Computed values

| formula | symmetry | theory | volume per atom [Å^3/atom] | observed |
|---|---|---|---|---|
| PrGaC | C2/m | DFT (r2SCAN) | 19.6 | - |
| Hf5 Mn1 Zn4 | P4/mmm | DFT (r2SCAN) | 17.3 | - |
| Mn4GaAl5 | P4/mmm | DFT (r2SCAN) | 14.2 | - |
| Tl2Zr(BO3)2 | R-3m | optB86b-vdW | 14.2 | - |
| scheelite SrWO4 | - | r2SCAN+U | 14.7 | - |
| Zn3In2Te6 | C2 | r2SCAN+U | 32.3 | - |
| SrY2O4 | Cmcm | DFT (r2SCAN) | 14.9 | SrY2O4 (Pnma): volume = 14.58 Å³/atom (diffraction) |
| CaTiAs2 | R-3m | DFT (r2SCAN) | 21.1 | - |
| Cu2MgSnS4 | I-4 | r2SCAN+rVV10 | 20.4 | - |
| LaPd2Ga3 | P6/mmm | DFT (PBEsol) | 17.9 | volume = 18.29 Å³/atom (diffraction) |
| thortveitite-type Cd2V2O7 | - | DFT (r2SCAN) | 14.1 | Cd2V2O7 (P-1): volume = 12.79 Å³/atom (296 K, diffraction) |
| Hg3 O7 Ti2 | Cmc21 | r2SCAN+rVV10 | 12.1 | - |
| Cd1 Te5 Zn4 | P3m1 | hybrid DFT (HSE06) | 30.3 | - |
| Al1 Cd1 Sb1 Se1 | I212121 | r2SCAN+rVV10 | 28.6 | - |
| Bi2 Mg1 | Fd-3m | r2SCAN+rVV10 | 32.2 | - |
| As4 Mo1 Ta4 | I4/m | DFT (r2SCAN) | 18.2 | - |
| zinc-blende GaSb | F-43m | DFT (r2SCAN) | 28.8 | - |
| Cs3 I7 Sn2 | I4/mmm | PBE0 | 51.2 | - |
| Nb3 Te2 | I4/mmm | r2SCAN+rVV10 | 22.6 | - |
| Ir1 Sn1 Tm1 | P-62m | DFT (r2SCAN) | 20.4 | - |
| Li1 Rh2 Th1 | P4/mmm | DFT (r2SCAN) | 17.3 | - |
| Te3 Y4 Zn1 | Pm-3m | r2SCAN+rVV10 | 28.2 | - |
| Ag1 Cu1 Hg1 Si1 Te4 | I-4 | DFT (r2SCAN) | 29.7 | - |
| Li6 Sr5 | Cmmm | DFT (PBEsol) | 36.3 | - |